crystal	space group	case	measured	method	remark	result
PbRuTeO₆	#149	-2% biaxial strain in the (0001) plane	-	DFT (LDA)	-	net magnetization 0.2 μB per atom
La₃ZnIn₂	#123	+1.5% biaxial strain in the (001) plane	-	DFT-HSE06	-	calculated E_g 0.0 eV
Ca₂AgAuCu₂Si₄	#21	-	-	DFT-PBEsol	-	atomic volume 17 Å³ per atom
ZnHfN₂	#122	+0.8% biaxial strain in the (001) plane	-	DFT-r2SCAN	-	atomic volume 14 Å³ per atom
AlGaN2	R3m	-0.8% biaxial strain in the (0001) plane	-	DFT-r2SCAN	-	static dielectric constant ε_0 9
RbLiMgTe2	I-4m2	-	-	revM11	-	calculated E_g 7.3 eV
ZrAuAl	#216	-	-	PET-OMAD-S (machine-learned potential)	-	lowest Γ-point phonon frequency excluding acoustic modes (imaginary reported as negative) 194.0 1/cm
MgCd₂HgSe₄	#156	-	-	DFT-r2SCAN	-	electron effective mass m* 0.09 mₑ
NaCaAlH6	F-43m	-	-	DFT-PBEsol	-	static dielectric constant ε_0 15
Nb3W	Fm-3m	-	-	SOGGA	-	bulk elastic modulus 219 GPa
Zn₂GeO₄ (zinc orthogermanate)	#121	on the lattice of Zn2SiO4	unstrained Zn2GeO4 (R-3): band gap = 4.4 eV (powder, diffuse reflectance)	DD-r²SCANH	-	calculated min. direct gap 5.592 eV
SrCaO4	P2/c	-	-	MS2	-	electron effective mass m* 1.06 mₑ
NaZn₂AlTe₄	#121	-	-	DFT-r2SCAN	-	electron effective mass m* 0.16 mₑ
CuZn₂GaTe₄	#121	-1.6% biaxial strain in the (100) plane	-	AM05	-	strain energy per atom 3.257 meV/atom; avg. in-plane stress (+ = tension) -1.188 GPa
NiRu3Cu8	P-3m1	on the lattice of Co3NiCu8	-	DFT-r2SCAN	without LO-TO splitting	ω_max(Γ) 315 1/cm
In₂Ga₂AlAs₅	#119	-	-	PET-OMAD-S (machine-learned potential)	-	atomic volume 25 Å³ per atom
Zr4In2BC	P-3m1	-	-	DFT-r2SCAN	-	atomic volume 19 Å³ per atom
BaZrAs₂O₈	#12	on the lattice of BaTiAs2O8	-	DD-r²SCANH	-	calculated min. direct gap 7.517 eV
Cd₃AlB₈	#191	-	-	DFT-PBEsol	-	lowest Γ-point phonon frequency excluding acoustic modes (imaginary reported as negative) -68.20 1/cm
HgMg₄Se₄Te	#44	-	-	DFT-PBEsol	doubtful	average ε_∞ 6.045; mean long-wavelength refractive index 2.459
Cs₃KRb₂Au₃Br₃	#8	-	-	DFT-PBEsol	-	formation energy from the elements -1.0 eV atom⁻¹
NaBaSeF	#129	-	-	r²SCAN+D3(BJ)-ATM	-	atomic volume 24 Å³ per atom
GeSi₁₁C₂	#160	-	-	DFT-HSE06	-	atomic volume 17 Å³ per atom
VMo₃N₄	#164	-	-	MACE-MPA-0 (machine-learned potential)	-	bulk elastic modulus 406 GPa
In₃GaP₃Sb	#160	-	-	r²SCAN+SOC	-	formation energy from the elements -0.3 eV atom⁻¹
Ti₂TaNbRu₄	#123	-	-	DFT-r2SCAN	-	formation energy from the elements -0.6 eV atom⁻¹
Ca₄H₆BrCl	#12	-	-	DFT-PBEsol	doubtful: it relaxed to a cell whose proportions differ from the given one's by over 8%	static dielectric constant ε_0 14
Zn2NF	I41/amd	-	-	DFT (LDA)	-	atomic volume 11 Å³ per atom
RbLi₂ScAs₂	#164	-	-	DFT (LDA)	-	bulk elastic modulus 43 GPa
Rb₂MgSnSe₄	#82	-	-	DFT-PBEsol	-	lowest Γ-point phonon frequency excluding acoustic modes (imaginary reported as negative) 32.63 1/cm; average ε_∞ 5.052; mean long-wavelength refractive index 2.248; refractive index difference n_e − n_o -0.088
Cu2Al3GaO8	R-3m	-	-	MACE-MPA-0 (machine-learned potential)	-	transverse acoustic velocity v_T in polycrystalline form 3.688 km s⁻¹; elastic Debye temperature θ_D 572.1 K
YCu₂Al₃	#191	+4.5% shear strain between [0001] and [11-20]	-	DFT-r2SCAN	-	lowest Γ-point phonon frequency excluding acoustic modes (imaginary reported as negative) 123.5 1/cm